Simulation summary

Formula, Space group, System, Functional, Remark, Result, measured
hexagonal Zr6MnSn2, "P-62m, No. 189", "point defect Mn(Sn)[0], pure-element reservoirs, 27-atom supercell", r2SCAN, "doubtful: the cells may be in different spin or electronic states, so their differences needn't come from the stated change", formation energy 1.23 eV, -
rhombohedral FeCo2Ni2 (11-20), "R3m, No. 160", slab thickness = 4.9 Å, PBEsol, -, work function 4.46 eV, -
tetragonal RuNi4Ga5, "P4/mmm, No. 123", -, MACE-MPA-0 (machine-learned potential), -, lowest optical phonon at the zone centre (negative if imaginary) 59.56 cm⁻¹, -
tetragonal CeIrGe3 (100), "I4mm, No. 107", slab thickness = 4.4 Å, r2SCAN, -, density of states within about 0.2 eV of the Fermi level 1.346 states/eV per atom; spin polarisation near the Fermi level 54.19 %; largest spin moment on one atom 0.540 μB, -
monoclinic InSb3S2Te4, "Pm, No. 6", -, r²SCAN+D3(BJ), -, volume 29.9 Å³ per atom, -
YPd2Sn2, P4/nmm, "(100) surface, 6.6 Å film", HSE06, -, work function 4.07 eV, -
tetragonal yttrium dicarbide (001), -, slab thickness = 6.1 Å, r2SCAN, -, mean distance to the nearest neighbour 1.643 Å; distance between the film's outermost nuclei 4.327 Å; shortest distance between two atoms 1.293 Å, -
Ta3WC3, R3m, "neutral O interstitial, 28-atom cell", OFR2, -, density of states within about 0.4 eV of the Fermi level 0.367 states/eV per atom, -
FePt3, P4/mmm, "Pd substituting for Pt (site 1 of 2), 1 in 24", HSE06, -, density of states within about 0.4 eV of the Fermi level 0.477 states/eV per atom; net spin moment of the cell 0.000 μB; largest spin moment on one atom 3.903 μB, -
NaLi3S4, C222, -, HSE06, -, electron effective mass 0.64 electron masses, -
ZnSe, Cmc21, -, r2SCAN, -, shear modulus (Hill average) 29.45 GPa; Young's modulus (Hill average) 76.76 GPa; Poisson's ratio (Hill average) 0.303; longitudinal speed of sound in a polycrystal 4.449 km/s; transverse speed of sound in a polycrystal 2.365 km/s; elastic Debye temperature 277.6 K, "ZnSe (F-43m): shear modulus 29.1 GPa, Young's modulus 67 GPa (polycrystal, standard CVD), Poisson's ratio 0.28 (polycrystal, CVD), longitudinal speed of sound 4.58 km/s, transverse speed of sound 2.46 km/s, Debye temperature 289 K (calorimetric, low-temperature heat capacity)"
cubic W3Mo, "Fm-3m, No. 225", "point defect V(W)[0] (next to 8 W), in the molybdenum-rich limit, using a cell of 32 atoms", PET-OMat-S (machine-learned potential), -, formation energy 3.39 eV, -